SCAN+rVV10 run on Na2ZnSiS2Se2 in Fmm2, -1.2% biaxial strain in the (010) plane finished: calculated direct gap Eg,dir = 1.981 eV
PBE0 run on GaAl2N3 in I-4m2, no. 119, -3% [001] uniaxial strain finished: calculated direct gap Eg,dir = 5.338 eV [observed: GaAl2N3 (alloy, P63mc): band gap = 4.87 eV (film, optical transmittance and reflectance)]
vdW-DF3-opt1 run on YScO3 in Imma, no. 74, at a pressure of 15 GPa finished: calculated direct gap Eg,dir = 3.874 eV
HSE06 run on CdMg3SeTe3 in P3m1, no. 156 finished: calculated direct gap Eg,dir = 2.187 eV
HISS run on Rb2PBr5 in I4mm, no. 107 finished: calculated direct gap Eg,dir = 3.782 eV, hole eff. mass (directional harmonic avg.) = 1.693 mₑ, G_VRH = 5.91 GPa, Young's modulus (Voigt–Reuss–Hill average) = 14.88 GPa, elastic tensor component C11 = 17.93 GPa, elastic tensor component C12 = 5.22 GPa
N12-SX run on Mg2HgZn3S6 in P3m1, no. 156 finished: calculated direct gap Eg,dir = 2.178 eV
mBEEF run on Ba2SeH2 in P-3m1, at 8 GPa finished: calculated direct gap Eg,dir = 2.698 eV
r2SCAN run on Mg4STe3 in R3m, no. 160 finished: calculated direct gap Eg,dir = 2.426 eV
DD-r2SCANH run on Ba2HFI2 in P-4m2, no. 115, +1.6% [110] uniaxial strain finished: calculated direct gap Eg,dir = 5.651 eV
HSE03 run on Ca3GeO in Imma, +1.5% biaxial strain in the (001) plane finished: calculated direct gap Eg,dir = 0.463 eV [observed: Ca3GeO (Imma): optical gap = 0.8 eV (from a Tauc plot for a direct gap, at room temperature, by diffuse reflectance, on a pressed powder)]
B1WC run on Zn2Ga3ScO8 in R-3m, no. 166, lattice fixed to that of Zn2Ga3AlO8 finished: calculated direct gap Eg,dir = 4.567 eV
HSE06 run on InGa3Al4Sb8 in R3m, no. 160 finished: calculated direct gap Eg,dir = 0.836 eV
r2SCAN0 run on Ge5Si in P3m1, no. 156, -0.8% [0001] uniaxial strain (remark: doubtful: the run may have ended in a false, metastable or unconverged electronic or spin state) finished: calculated direct gap Eg,dir = 1.806 eV
revM06 run on Tl2GeSeTe in P21/m, no. 11 finished: calculated direct gap Eg,dir = 2.331 eV
HISS run on Ag3PS4 in Pmn21, no. 31, (100) plane strained biaxially by +0.5% finished: calculated direct gap Eg,dir = 2.780 eV [observed: unstrained Ag3PS4 (Pmn21): band gap = 2.43 eV (powder, diffuse reflectance)]
HISS run on Cs2GeCl5Br in I4mm, no. 107, +1.6% strain along the [110] axis, no transverse cell relaxation finished: calculated direct gap Eg,dir = 3.873 eV, strain energy = 0.391 meV/atom, σ_uniaxial (tensile > 0) = 0.242 GPa